ScZrF7 in Cmcm
functional: HSE
calculated direct band gap: 7.82 eV

Fe₂O₅Si in No. 141
functional: HSE
calculated direct band gap: 2.55 eV

AuGaO₅Si in No. 8
functional: r²SCAN
calculated direct band gap: 2.03 eV

FeO₃Rh in No. 194
functional: r²SCANh
calculated direct band gap: 1.75 eV
crystal density: 6.45 g cm⁻³
decomposition energy (negative if stable): 33 meV per atom

Br₂CaF₈ in No. 97
functional: HSE
calculated direct band gap: 4.91 eV

C₂N₂RuS₂ in No. 12
functional: HSE
calculated direct band gap: 2.45 eV

Co₂NaO₄ in No. 11
functional: r²SCAN+U
calculated direct band gap: 1.32 eV

FeLiSe₂ in No. 1
functional: HSE
calculated direct band gap: 1.90 eV

Rb3TlAt4 in R-3m
functional: HSE
calculated direct band gap: 3.46 eV

Fe₂₂O₄₀Zn₇ in No. 8
functional: r²SCAN+U
calculated direct band gap: 1.30 eV

GeN₂SSi in No. 2
functional: r²SCAN+rVV10
calculated direct band gap: 2.23 eV

AlAs₇Ga₆ in No. 119
functional: HSE
calculated direct band gap: 1.53 eV

PtWCl6 in C2/m
functional: HSE06+D3
calculated direct band gap: 1.38 eV
crystal density: 5.16 g cm⁻³

MnMo2O7 in C2/c
functional: HSE
calculated direct band gap: 3.05 eV
bandgap calculated with spin–orbit coupling (SOC): 3.04 eV

Ti2O3(SO4) in Cccm
functional: r²SCAN
calculated direct band gap: 3.25 eV

O₁₀Y₆ in No. 11
functional: r²SCAN
calculated direct band gap: 4.54 eV

cadmium(II) telluride in No. 61
functional: HSEsol
calculated direct band gap: 1.65 eV
crystal density: 5.58 g cm⁻³
decomposition energy (negative if stable): 49 meV per atom
experimental value: CdTe (F-43m): band gap = 1.5 eV (bulk); CdTe (zincblende, F-43m): density = 5.87 g/cm³

Fe6WO12 in R-3
functional: HSE
calculated direct band gap: 3.24 eV

argentic fluoride in No. 64
functional: HSE
calculated direct band gap: 2.74 eV
experimental value: AgF2 (alpha-AgF2, Pbca): band gap = 2.2 eV (ceramic, spectroscopic ellipsometry)

InMoO₃ in No. 12
functional: r²SCAN
calculated direct band gap: 0.40 eV

Br₆GeHgMo in No. 12
functional: r²SCAN+rVV10
calculated direct band gap: 2.33 eV

scandium sesquioxide in No. 148
functional: r²SCAN
calculated direct band gap: 4.79 eV
experimental value: Sc2O3 (cubic, Ia-3): band gap = 6.0 eV

CdS₃Zn₂ in No. 9
functional: HSE
calculated direct band gap: 2.82 eV

ordered W₀.₅Mo₀.₅S₄ in No. 7
functional: r²SCAN+D4
calculated direct band gap: 1.85 eV

AlBeMoO₄ in No. 62
functional: r²SCAN+U
calculated direct band gap: 4.31 eV

FeO₄Os in No. 13
functional: HSE
calculated direct band gap: 2.19 eV

Ga₂GeMgO₆ in No. 15
functional: r²SCAN
calculated direct band gap: 3.01 eV

γ-indium sesquiselenide in No. 169
functional: r²SCANh
calculated direct band gap: 2.11 eV
bandgap calculated with spin–orbit coupling (SOC): 2.02 eV
crystal density: 5.21 g cm⁻³
decomposition energy (negative if stable): -23 meV per atom
experimental value: band gap = 1.81 eV (γ), band gap = 2.0 eV (γ, approximate); In2Se3 (P63/mmc): density = 5.67 g/cm³

BiRuO4 in P21
functional: HSE
calculated direct band gap: 1.70 eV

BiFMnO₂ in No. 8
functional: r²SCAN+rVV10
calculated direct band gap: 0.87 eV

Sr3Au2O4 in Pnnm
functional: r²SCAN
calculated direct band gap: 2.47 eV

trilead bis(orthophosphate) in No. 15
functional: r²SCANh
calculated direct band gap: 4.56 eV
crystal density: 6.80 g cm⁻³
decomposition energy (negative if stable): -19 meV per atom
experimental value: density = 7.38 g/cm³ (low-temperature monoclinic, single crystal, directly measured density)